DFT results

We ran BEEF-vdW on Ba2Y2O5 (C2/m) and found that its CBM effective mass is 0.73 m_0. We ran PBEsol+D3 on CaClI (C2/m) (+1.5% uniaxial strain along [001]) (remark: without LO-TO splitting) and found that its maximum zone-center phonon frequency (no LO-TO splitting) is 246 1/cm. When LaNi3Cu2 (P6/mmm) (+2.4% biaxial strain in the (0001) plane, other dimensions held) is calculated with r²SCAN (remark: without LO-TO splitting), the maximum zone-center phonon frequency (no LO-TO splitting) is 273 1/cm. When the indium gallium nitride InGa4N5 (Imm2) is calculated with PET-OMat-S (machine-learned potential), the K0 is 153 GPa. We ran r2SCAN+D3(BJ) on TiF (R-3m) (at 3 GPa) and found that its minimum optical phonon frequency ω_min at the Γ point (imaginary modes negative) is 147.3 1/cm. When K3NaSe4O10 (Pm) is calculated with HSE06, the calculated smallest valence-to-conduction band gap at the same k-point is 2.950 eV. We ran r2SCAN+SOC on Sr2Ru2NiIrAs4 (C222) (-2.4% biaxial strain in the (010) plane) and found that its calculated band gap is 0.00 eV. When TiPdGe (Pnma) is calculated with BLYP (remark: doubtful: it includes the strain energy of another functional's geometry), the enthalpy of formation is -0.52 eV per atom. We ran r2SCAN+D3(BJ) on SrLu2S2H4 (I4/mmm) (ε_[100] = -0.5%, uniaxial) and found that its volume is 14.3 Å³ per atom. We ran MACE-MPA-0 (machine-learned potential) on the Ca-Ag-Au-In compound Ca2AgAu3In2 (P-4m2) and found that its highest zone-center phonon frequency of the computed cell is 181.0 1/cm and its energy of mixing ΔE_mix (reference states: CaAg2In and CaAu2In, both in space group Fm-3m) is -4.978 meV/atom. We ran HISS on the Zr-Zn compound Zr3Zn (Pmmm) and found that its DOS near EF (about ±0.2 eV) is 0.963 states/eV per atom. When RbVBr3 (P63/mmc) is calculated with r²SCAN (remark: not the ground state), the net magnetic moment μ is 0.60 μB per atom. When the barium magnesium arsenide BaMgAs2 (P-6m2) is calculated with r²SCAN, the D_calc is 4.589 g/cc, the avg. NN distance rNN is 2.790 Å, the lattice parameter along the a axis is 4.481 Å, the c is 6.482 Å and the average Mg-site bond length (6 nearest neighbors) is 2.876 Å. When the strontium silver antimonide SrAg4Sb2 (R-3m) (ε_[11-20] = +2%, uniaxial) is calculated with PBEsol (remark: without LO-TO splitting), the maximum zone-center phonon frequency (no LO-TO splitting) is 149 1/cm. As measured, CaMg2Sb2 (P-3m1) has a volume of 28.51 Å³/atom (diffraction). When the calcium magnesium antimonide CaMg2Sb2 (P-3m1) is calculated with LDA, the volume is 26.9 Å³ per atom. When the lithium silver chloride Li3AgCl4 (R3m) is calculated with HSE06, the D_calc is 2.522 g/cc, the avg. NN distance rNN is 2.390 Å, the lattice parameter along the a axis is 3.953 Å, the c is 39.49 Å and the average Ag-site bond length (4 nearest neighbors) is 2.587 Å.